| crystal | space group | system | functional | remark | result | expt. |
|---|---|---|---|---|---|---|
| Ni-Cu-Zn compound NiCuZn2 | P4/mmm, no. 123 | (101) slab, without spin polarization | DFT-r2SCAN | - | work function 4.5 eV | - |
| MgIn16Ge7Te32 | I-4, no. 82 | - | HSEsol | - | calculated band gap 1.0 eV | - |
| L21 Co2MnAl | - | (110) slab | the study of adsorption in BEEF-vdW (on RPBE's structures) | - | spread of the adsorption energy of H over BEEF-vdW's ensemble 0.06 eV; spread of the adsorption energy of CO over BEEF-vdW's ensemble 0.13 eV; spread of the adsorption energy of H less that of CO over BEEF-vdW's ensemble 0.08 eV | - |
| sodium palladium boride (NaPd3B) | Pm-3m, no. 221 | (100) slab | DFT-r2SCAN | - | adsorption energy of whole H2S in r2SCAN -0.64 eV | - |
| silver indium aluminum selenide (Ag2InAlSe4) | I-4, no. 82 | - | the study of doping limits (r2SCAN+rVV10, against HSE06's band edges) | - | n-type doping limit below the conduction-band bottom 0.337 eV; p-type doping limit above the valence-band top 0.10 eV | - |
| potassium silver sulfide (K2Ag4S3) | C2/m, no. 12 | - | DFT-HSE06 | - | calculated band gap 0.9 eV | - |
| tetragonal spinel manganese orthotitanate | - | - | r2SCANh | - | volume 11 Å³ per atom | volume = 11.64 Å³/atom (diffraction) |
| RbKSrNb6Cl18 | R3, no. 146 | - | DFT-HSE06 | - | net moment 0.0 μB per atom | - |
| Au-In compound AuIn | Pnma, no. 62 | (210) slab | RPBE | - | adsorption energy of CO by RPBE 0.00 eV; adsorption energy of COOH by RPBE 0.25 eV; adsorption energy of CO less that of COOH by RPBE -0.26 eV | - |
| zinc tin oxide (ZnSn2O5) | Cmcm, no. 63 | - | DFT-HSE06 | - | calculated least direct gap 3.04 eV; calculated band gap with spin-orbit coupling 2.81 eV; density 6.10 g/cm³; energy above competing phases 72 meV/atom | - |
| PbPt7(SO4)8 | P-1, no. 2 | - | DFT-HSE06 | - | energy of formation -1.0 eV per atom | - |
| L-LiTa3O8 | - | - | DD-r2SCANH with spin-orbit coupling | - | excess of the least direct gap over the band gap by DD-r2SCANH 0.07 eV | - |
| zirconium molybdenum nitride (Zr2MoN2) | P4/nmm, no. 129 | (001) slab | DFT-r2SCAN | - | surface energy 1.4 J/m² | - |
| calcium indium bromide (CaInBr3) | Cmcm, no. 63 | - | r2SCAN+rVV10 | - | net moment 0.0 μB per atom | - |
| La-Zn-Al compound La2Zn7Al | P-4m2, no. 115 | (112) slab | DFT-r2SCAN | on (112), N next to La, H to La and Zn | barrier to splitting gaseous NH3 in r2SCAN 0.32 eV; barrier to splitting adsorbed NH3 in r2SCAN 1.20 eV; transition-state energy for splitting NH3 in r2SCAN 0.321 eV | - |
| Sc-Zr-Mn-Co compound ScZrMnCo3 | R3m, no. 160 | (11-23) slab | DFT-r2SCAN | - | surface energy 2.1 J/m² | - |
| tetragonal strontium molybdate | - | (101) slab | r2SCAN+rVV10 | - | surface energy 0.8 J/m² | - |
| Mg8In7RuF40 | C2 | (10-1) surface | DFT-r2SCAN | perhaps lowered by a distortion | surface energy 0.9 J/m² | - |
| chromium titanium telluride (CrTiTe4) | C2/m, no. 12 | - | r2SCAN+rVV10 | - | exfoliation energy 21.77 meV/Å² | - |
| La6MoO12 | R-3 | - | DFT-r2SCAN | - | volume 16 Å³ per atom | - |
| KIn4 | I4/mmm | - | r2SCAN+rVV10 | - | net moment 0.0 μB per atom | - |
| Al17O21N3 | P1, no. 1 | - | DFT-HSE06 | - | calculated band gap 5.9 eV | - |
| Ni8ZnSi2 | C2/m | (010) surface, no spin | DFT-r2SCAN | - | work function 4.9 eV | - |
| orthorhombic BeSiN2 | Pna21 | - | HSE06+D3 | - | volume 8 Å³ per atom | volume = 8.36 Å³/atom (diffraction) |